* BiSbTe₃ (space group P3m1), at 2 gigapascals: r2SCAN+D3(BJ) change in volume -5.262 %
* CdCl2 (space group R-3m), +3% biaxial strain in the (0001) plane: DFT-LDA volume 23.9 Å³/atom; vs observed: unstrained CdCl2 (R-3m): volume 24.94 Å³/atom (diffraction)
* SnPt₃S₂Se₆, isolated sheet, uniaxial ε = -1.6% along the shortest lattice translation: DFT (PBEsol) electron affinity 4.60 eV
* MgZnO₂ (space group P3m1), -2.25% equibiaxial strain in (0001), other strain components zero: DFT (PBEsol) lowest optical phonon at the zone centre (negative if imaginary) 119.9 cm⁻¹, mean electronic relative permittivity 3.727, long-wavelength refractive index (mean over directions) 1.931
* Li2NiMn3O8 (space group R-3m), +0.5% biaxial strain in the (0001) plane: r2SCAN meta-GGA (remark: not the ground state; doubtful: it includes the strain energy of another functional's geometry) energy relative to the unstrained cell 2.339 meV/atom
* MnFeNi₂ (space group Imm2): MACE-MPA-0 (machine-learned potential) bulk modulus 159 GPa
* nickel dichloride (NiCl₂), isolated sheet: DFT (PBEsol) largest spin moment on one atom 1.457 μB
* Cr₂SO₄F₂ (space group C2/c): PBE+U volume 12.9 Å³/atom